Computed values

formula, space group, case, expt., method, remark, result
ZnSnO₂, P4mm, -, -, PBE+D3(BJ), -, elastic stiffness constant C44 -5.14 GPa
Ir₂TiHfSi₄, Pm, under 3 GPa, -, DFT (r2SCAN), -, N(E) within ~0.2 eV of EF 0.489 states/eV per atom
ZrGeN₂, R3̄m, -, -, revPBE, -, volume per atom 13 Å3/atom
ordered CdS₀.₂Se₀.₈, R3m, "+3% (001) biaxial strain, out-of-plane dimension fixed", -, DFT (PBE), -, calculated smallest direct gap 0.518 eV
SnZrBa₂O₆, P4/mmm, -, "BaZr0.5Sn0.5O3 (alloy, Pm-3m): band gap = 4.2 eV (UV-vis diffuse reflectance at room temperature)", HSE06@PBE, -, calculated smallest direct gap 4.276 eV
ordered Ga₀.₅Al₀.₅As, P3m1, +1.5% isotropic strain within the (0001) plane, -, DFT (PBEsol), -, strain perpendicular to the (0001) plane -0.654 %
BiInSeTe2, -, sheet, -, rSCAN, -, electron effective mass 0.27 m_0
Lu₃LaS₄, Pm3̄m, -, -, DFT (PBE), -, modulus of rigidity (Hill average) 37.98 GPa; VRH Young's modulus 100.5 GPa; elastic stiffness constant C11 234.7 GPa; elastic stiffness constant C12 24.52 GPa; elastic stiffness constant C44 16.06 GPa; Poisson's ratio νH in the Hill approximation 0.323
Heusler Ni₂MnSi, -, -, -, DFT (r2SCAN), -, magnetic moment 1.1 μB/atom
ordered Sn₀.₅Ge₀.₅N, Ima2, "+2.4% shear, axes [001] and [100]", -, DFT (PBEsol), -, mean distance to the closest neighbouring atom 1.953 Å; minimum first-shell coordination distance d_min of N 1.831 Å; d_max from N to its first coordination shell 1.906 Å
ZnCd₂CuO₄, P3m1, -, -, MACE-MPA-0 (machine-learned potential), -, frequency of the lowest Γ-point optical mode (negative values denote imaginary frequencies) 33.62 cm^-1
ordered AlP₀.₃₇₅As₀.₆₂₅, Pm, -2.4% strain applied along the [001] axis, -, DFT (PBEsol), doubtful, static dielectric constant 11
TaZr₅C₄, P3m1, -, -, DFT (PBEsol), -, calculated E_gap 0.0 eV
TiO2, P42/nmc, on the lattice of HfO2, -, DFT (LDA), -, mean distance to the closest neighbouring atom 1.936 Å; mean bond length between the Ti site and its 8 nearest neighbours 2.206 Å
Sb4SeTe5, P1, -0.5% biaxial strain in the (010) plane, -, r²SCAN+D3(BJ), -, total energy per atom referenced to zero strain 0.296 meV/atom; average of the two in-plane principal stresses (tension taken as positive) -0.281 GPa
Ga₃N₂P, P3m1, -, -, optB86b-vdW, -, N(E) within ~0.4 eV of EF 0.053 states/eV per atom
BaCaAl7Ga, P2, -, -, DFT (PBE), -, volume per atom 23 Å3/atom
CuPt-ordered In2PAs, R3m, -, -, HSE06+D3(BJ), -, calculated E_gap 0.8 eV
ordered ZnS₀.₅Se₀.₅, P4̄m2, -, -, DFT (PBE), -, elastic stiffness constant C33 87.18 GPa; elastic stiffness constant C44 40.64 GPa; Poisson's ratio νH in the Hill approximation 0.297; longitudinal wave speed cL in a polycrystal 4.750 km/s; aggregate shear-wave velocity VS 2.554 km/s; θD^el 303.7 K
ilmenite sodium bismuthate, R3̄, "+3.6% shear, axes [112̄0] and [11̄00]", unstrained NaBiO3 (R-3): band gap = 2.62 eV, DFT (PBEsol), -, calculated E_gap 1.2 eV
VInC₂, R3m, +1.5% isotropic strain within the (112̄0) plane, -, DFT (PBEsol), -, total energy per atom referenced to zero strain 4.111 meV/atom; average of the two in-plane principal stresses (tension taken as positive) 3.450 GPa
zinc tin nitride, R3m, -, -, AM05, -, frequency of the lowest Γ-point optical mode (negative values denote imaginary frequencies) 85.22 cm^-1
fcc Fe, Fm-3m, -, "Fe (Im-3m): longitudinal speed of sound = 6 km/s (polycrystal, Armco iron, commercial purity), transverse speed of sound = 3.22 km/s (soft iron); Fe (phase not stated): Debye temperature = 467 K (calorimetric, approximate high-temperature limit)", PET-OMat-S (machine-learned potential), not the ground state, longitudinal wave speed cL in a polycrystal 5.154 km/s; aggregate shear-wave velocity VS 3.328 km/s; θD^el 499.2 K
Mn2SSe, C222, -, -, SevenNet-l3i5 (machine-learned potential), doubtful, volume per atom 24 Å3/atom